Computed values

MS1 predicts that triclinic MnC2N2S2 in P-1 has a largest atomic spin magnetic moment of 4.423 μ_B. In experiments on MnC2N2S2 (C2/m), the ordered moment is 4.02 μB (for Mn, 1.5 K, neutron powder diffraction).

PBEsol+U predicts that trigonal barium manganese tungsten oxide (BaMnWO6) in P312 (ε_[11-20] = +2%, uniaxial) has a largest atomic spin magnetic moment of 3.121 μ_B.

PBE0 gives CaFeOTe in P21/m (on the lattice of CaFeOSe) a largest atomic spin magnetic moment of 3.498 μ_B.

HSE06+D3(BJ) predicts that 2H-VS2 has a largest atomic spin magnetic moment of 1.021 μ_B.

DFT-r2SCAN gives half-Heusler ErPtBi (biaxial ε∥ = +2%, (001) plane) a largest atomic spin magnetic moment of 2.832 μ_B, an E_strained − E_unstrained of 9.478 meV atom⁻¹ and an avg. in-plane stress (+ = tension) of 3.050 GPa.

r2SCAN+rVV10+SOC predicts that monoclinic platinum manganese selenide (PtMnSe4) in P2/m (remark: not the ground state) has a largest atomic spin magnetic moment of 3.475 μ_B and a magnitude of the largest atomic orbital magnetic moment of 0.016 μ_B.

DFT-r2SCAN gives La2FeAlO6 in I4/m (+1.5% biaxial strain in the (001) plane) (remark: not the ground state; doubtful: two programs disagree under PBEsol) a largest atomic spin magnetic moment of 4.025 μ_B and an E_strained − E_unstrained of 4.982 meV atom⁻¹.

DFT (LDA) predicts that orthorhombic chromium aluminum selenide (CrAlSe3) in Cmc21 has a largest atomic spin magnetic moment of 2.772 μ_B.

DFT-r2SCAN predicts that monoclinic magnesium copper fluoride (MgCuF4) in P21/c (at the lattice parameters of MgAgF4) has a largest atomic spin magnetic moment of 0.788 μ_B.

r2SCAN+rVV10 predicts that triclinic copper tin fluoride (CuSnF6) in P-1 (ε_[010] = -4.5%, uniaxial) has a largest atomic spin magnetic moment of 0.815 μ_B, an E_strained − E_unstrained of 3.172 meV atom⁻¹ and an applied uniaxial stress (σ > 0 for tension) of -1.910 GPa.

DFT-HSE06 predicts that InGa3TiSb5 in R3m has a largest atomic spin magnetic moment of 1.078 μ_B.

PBEsol+SOC gives monoclinic MgMn3OTe3 in C2 a largest atomic spin magnetic moment of 3.998 μ_B and a magnitude of the largest atomic orbital magnetic moment of 0.040 μ_B.

r2SCAN0 gives rhombohedral cesium osmium fluoride (CsOsF6) in R-3 (+3% strain along [1-100], no Poisson relaxation) a largest atomic spin magnetic moment of 2.396 μ_B.

DFT (LDA) gives MoN2F4 in P-1 (-0.8% uniaxial strain along [100]) a largest atomic spin magnetic moment of 0.968 μ_B.

r2SCAN+D4 gives trigonal silver copper fluoride (AgCuF6) in P312 ([11-20], [1-100] shear strain component = +1.2%) a largest atomic spin magnetic moment of 1.060 μ_B, an E_strained − E_unstrained of 0.158 meV atom⁻¹ and a stress in shear of 0.368 GPa.

DFT-HSE06 predicts that orthorhombic zinc copper oxide (ZnCu3O4) in Pmm2 has a largest atomic spin magnetic moment of 0.741 μ_B.

DFT-PBEsol predicts that tetragonal lithium uranium oxide (Li3UO4) in I4/mmm (ε_[100] = +3%, uniaxial) has a largest atomic spin magnetic moment of 0.780 μ_B, an E_strained − E_unstrained of 5.447 meV atom⁻¹ and an applied uniaxial stress (σ > 0 for tension) of 5.424 GPa.

r2SCAN+rVV10 predicts that tetragonal lanthanum manganese oxide (La2MnO4) in I4/mmm has a largest atomic spin magnetic moment of 2.833 μ_B.

PBEsol+SOC gives AgMn2GaTe4 in I-42m a largest atomic spin magnetic moment of 4.139 μ_B and a magnitude of the largest atomic orbital magnetic moment of 0.031 μ_B.

PBEsol+D3(BJ) predicts that CuCl3 in C2/m (-1.2% uniaxial strain along [001]) has a largest atomic spin magnetic moment of 0.646 μ_B.

DFT-HSE06 predicts that trigonal SrCuO6I in P312 (+1.5% strain along [1-100], no Poisson relaxation) has a largest atomic spin magnetic moment of 1.089 μ_B.

DFT-r2SCAN predicts that monoclinic lithium lutetium ruthenium oxide (LiLu2RuO6) in P21/c (ε_[010] = -0.8%, uniaxial) has a largest atomic spin magnetic moment of 1.760 μ_B, an E_strained − E_unstrained of 0.384 meV atom⁻¹ and an applied uniaxial stress (σ > 0 for tension) of -1.421 GPa.

HISS gives monoclinic vanadium chloride (VCl2) in C2/m a largest atomic spin magnetic moment of 2.634 μ_B.

LDA+U gives cubic Ni4SnSiO8 in F-43m (at a pressure of 4 GPa) a largest atomic spin magnetic moment of 1.737 μ_B.

DFT-PBEsol gives trigonal strontium molybdenum fluoride (SrMoF6) in P312 (biaxial ε∥ = +0.8%, (11-20) plane) a largest atomic spin magnetic moment of 1.233 μ_B, an E_strained − E_unstrained of 0.199 meV atom⁻¹ and an avg. in-plane stress (+ = tension) of 0.257 GPa.

r2SCAN+D3(BJ) gives CuSiO3 in Pmma (+3% uniaxial strain along [010], other dimensions held) (remark: not the ground state) a largest atomic spin magnetic moment of 0.723 μ_B, an E_strained − E_unstrained of 11.62 meV atom⁻¹ and an applied uniaxial stress (σ > 0 for tension) of 10.88 GPa.

DFT-HSE06 gives tetragonal Sr2K2NiO2Se2 in I4/mmm a largest atomic spin magnetic moment of 1.751 μ_B.

DFT-PBEsol gives trigonal Mg3Mn3Se4Te2 in P3m1 ((0001) biaxial strain, ε∥ = +3%, ε⊥ = 0) (remark: not the ground state) a largest atomic spin magnetic moment of 4.416 μ_B, an E_strained − E_unstrained of 14.55 meV atom⁻¹ and an avg. in-plane stress (+ = tension) of 2.724 GPa.

DFT-r2SCAN predicts that monoclinic cesium vanadium selenide (CsVSe2) in C2/c has a largest atomic spin magnetic moment of 1.877 μ_B.

DFT-PBEsol gives orthorhombic cobalt platinum oxide (CoPt3O6) in Cmmm (remark: not the ground state) a largest atomic spin magnetic moment of 2.539 μ_B.

DFT-r2SCAN gives LaMnSbO6 in P312 a largest atomic spin magnetic moment of 2.648 μ_B.

HISS predicts that monoclinic HfVSi2O7 in C2 (at a pressure of 1.5 GPa) has a largest atomic spin magnetic moment of 2.453 μ_B.